DFT results

## tetragonal Mn2B in I4/mcm
MACE-MPA-0 (machine-learned potential) results
formation energy: -0.46 eV per atom
measured: formation enthalpy = -91.6 kJ/mol (tetragonal, 298 K)

## monoclinic Zr8Ir5RhPd2 in Cm, at the lattice parameters of Zr8Ir5RhCo2
HISS results
density of states within about 0.4 eV of the Fermi level: 0.506 states/eV per atom

## orthorhombic PbCd4Se5 in Imm2, uniaxial strain ε = -4.5% along [001]
DFT-r2SCAN results
mean electron effective mass: 0.53 electron masses

## SnGePb4 in Cm, -2% uniaxial strain along [010]
DFT-r2SCAN results
longest distance from Sn to its first shell of neighbours: 2.927 Å
mean transverse strain: 0.689 %

## tetragonal Cd4Bi2O in I4/mmm
DFT-r2SCAN results
density: 8.742 g/cm³
mean distance to the nearest neighbour: 2.512 Å
lattice constant a: 4.787 Å
lattice constant c: 14.65 Å
mean distance from the Cd site to its first shell of neighbours: 2.371 Å

## orthorhombic Al5Zn in Pmma
rev-vdW-DF2 results
density of states within about 0.4 eV of the Fermi level: 0.373 states/eV per atom

## triclinic C5H5N3O in P-1, under 8 GPa
vdW-DF results
computed band gap: 1.77 eV

## orthorhombic In2B2As3Sb in Fmm2
OFR2 results
density of states within about 0.2 eV of the Fermi level: 0.057 states/eV per atom

## L10 CoPt, uniaxial strain ε = +1% along [001]
DFT-HSE06 results
computed band gap: 0.00 eV
measured: unstrained CoPt (phase not stated): band gap = 0 eV (metallic, no gap)

## GaBiC in R-3m
rev-vdW-DF2 results
density of states within about 0.2 eV of the Fermi level: 0.498 states/eV per atom

## AgCu2S2O10 in C2/m
DFT-PBEsol results
volume: 12.1 Å³ per atom

## wurtzite GaAs, +1.5% equibiaxial strain in (11-20)
DFT-HSE06 results
lattice constant a: 4.040 Å
lattice constant c: 6.692 Å
density: 5.135 g/cm³
mean distance to the nearest neighbour: 2.466 Å
shortest distance from Ga to its first shell of neighbours: 2.466 Å
longest distance from Ga to its first shell of neighbours: 2.496 Å
measured: unstrained GaAs (P63mc): a = 3.989, c = 6.564 Å (powder); unstrained GaAs (cubic, F-43m): density = 5.31 g/cm³ (298 K)

## tetragonal MgCd2HgS4 in I-42m
DFT-PBEsol results
lowest optical phonon at the zone centre (negative if imaginary): 41.25 cm⁻¹
onset of strong absorption (10 per μm): 2.609 eV
reflectance at 589 nm: 22.36 %
refractive index at 589 nm: 2.760
extinction coefficient at 589 nm: 0.284
refractive index at 193 nm: 2.112

## Mg3Y2Co2 in Cmmm
DFT-PBEsol results
remark: without LO-TO splitting
highest zone-center phonon frequency: 250 cm⁻¹

## Sr2MoCdO6 in Fm-3m, on the lattice of Sr2UCdO6
r²SCAN+D3(BJ) results
mean electron effective mass: 1.98 electron masses

## rhombohedral In2B2Al3Sb7 in R3m
DFT-PBEsol results
volume: 27.4 Å³ per atom

## A15 Ta3Au in Pm-3n
PET-MAD-S 1.6 (machine-learned potential) results
formation energy: -0.04 eV per atom

## tetragonal Ti3Ni4 in I4/mmm
DFT-r2SCAN results
formation energy: -0.32 eV per atom

## orthorhombic BaCa5ZrO8 in Immm
rigid-ion Morse (force field) results
remark: without LO-TO splitting
highest zone-center phonon frequency: 718 cm⁻¹

## tetradymite-type Bi2Se2Te, uniaxial strain ε = +3.6% along [0001]
rev-vdW-DF2 results
remark: doubtful: two programs disagree under rev-vdW-DF2
hole mass (harmonic mean over directions): 0.281 m_e

## ZnHgSSe in P2/m
PET-OMAD-S (machine-learned potential) results
volume: 19.5 Å³ per atom

## monoclinic MnGeSe4 in P2/m, opposite spins on successive (100) layers
v2-sregTM results
computed band gap: 0.00 eV

## Fe2Ni3Ge in P-3m1
DFT-PBEsol results
volume: 11.3 Å³ per atom

## MoCu3S4 in P-43m, on the lattice of MoCu3Se4
PBEsol+DMFT results
largest lasting moment of a d shell in the paramagnet: 0.767 μB
largest instantaneous moment of a d shell: 1.831 μB
mass enhancement of the quasiparticles: 1.478

## orthorhombic Ti3Mo in Cmcm
v2-sregTM results
remark: doubtful: the average over energy may be far from the value at the Fermi level itself, and can even change the other way
density of states within about 0.2 eV of the Fermi level: 1.409 states/eV per atom

## C3H5N3O8 in Cmc21
HISS results
computed band gap: 6.53 eV

## NiGeO2 in P1
DFT-HSE06 results
computed band gap: 1.67 eV

## triclinic CrWO4 in P-1
BLYP results
density of states within about 0.4 eV of the Fermi level: 0.159 states/eV per atom
spin polarisation near the Fermi level: 44.08 %
largest spin moment on one atom: 2.687 μB

## orthorhombic Mg2CdSnO4 in Imm2
DFT-PBEsol results
mean electron effective mass: 0.77 electron masses

## orthorhombic KAg3ZrSe2S2 in Cmm2
AM05 results
hole mass (harmonic mean over directions): 0.840 m_e

## orthorhombic SrCuNiP2 in F222, ordered variant in I-4m2
DFT-r2SCAN results
volume: 15.8 Å³ per atom

## trigonal LaGdGeN2O2 in P3m1
MACE-MPA-0 (machine-learned potential) results
shear modulus (Hill average): 15.93 GPa
Young's modulus (Hill average): 45.56 GPa
elastic constant C11: 162.3 GPa
elastic constant C12: 79.89 GPa
elastic constant C13: 67.60 GPa
elastic constant C33: 226.2 GPa